Calculated properties

compound	space group	experiment	method	remark	result
TaMn2	P6_3/mmc, hexagonal	a = 4.852, c = 7.911 Å (MgZn2 type (C14))	vdW-DF-cx	-	a-axis length 4.754 Å; unit-cell edge length c 7.827 Å
K3SmGa3B12S12I	P6322	optical gap = 2.35 eV (diffuse reflectance)	PBE0	4f levels left out	computed energy band gap 4.2 eV
zinc-blende ZnS	-	electronic permittivity = 5.14 (zincblende)	HSE06 hybrid DFT	-	high-frequency relative permittivity 5.13
B2 HfRu	Pm-3m	formation enthalpy = -183.6 kJ/mol (calorimetry)	HSE06 hybrid DFT	-	ΔE_f -1.0 eV atom⁻¹